[GLLB-SC] CNaO2 (P2_1/c, #14), uniaxial strain ∥ [010]: -1% (remark: doubtful: the differences between the cells may be largely numerical noise or rounding): me* = 4.28 m_0
[MACE-MPA-0+D3(BJ) (machine-learned potential)] S2W (P6_3/mmc, #194), uniaxial strain ∥ [11-20]: +2.4%: average volume per atom = 18.2 Å3/atom; vs experimental value: unstrained S2W (P63/mmc): volume = 17.68 Å³/atom (diffraction)
[PBE] C8Si5Zr3 (P3m1, #156), uniaxial strain ∥ [0001]: -1%: me* = 0.93 m_0
[PBEsol] B4Fe2NiPt (Pm, #6), -2% equibiaxial strain in (001): cell parameter a = 3.893 Å, unit-cell parameter b = 3.050 Å, unit-cell edge length c = 5.616 Å, calculated density = 10.18 g/cc, mean nearest-neighbour (NN) spacing = 1.950 Å, min. B–1NN distance = 1.807 Å
[PBEsol] ordered PbSe0.5Te0.5 (R-3m, #166), -1% equibiaxial strain in (0001): computed min. direct gap = 0.388 eV; vs experimental value: unstrained PbSe0.5Te0.5 (alloy, Fm-3m): band gap = 0.3 eV (300 K, optical gap)
[rev-vdW-DF2] Pb3TeO6 (P21/m) (remark: doubtful): hole effective mass mh* harmonically averaged over directions = 2.133 m_0
[PET-OMat-S (machine-learned potential)] Zr3W3Al2C4 (P3m1) (remark: without LO-TO splitting): highest-frequency Γ mode without LO–TO splitting = 583 cm-1
[PBE0] PbFCl-type ClOY: computed bandgap energy = 7.14 eV
[PET-MAD-S 1.6+D3(BJ) (machine-learned potential)] rock salt MgO: average volume per atom = 9.1 Å3/atom; vs experimental value: volume = 9.34 Å³/atom (diffraction)
[PET-OMat-S (machine-learned potential)] IrPtSi (F-43m, #216): average volume per atom = 15.3 Å3/atom
[LDA] PF4Cl (P4/nmm): average volume per atom = 13.6 Å3/atom
[HSE06] BrCu, 2D sheet, lattice parameters set to CuI values: computed min. direct gap = 3.192 eV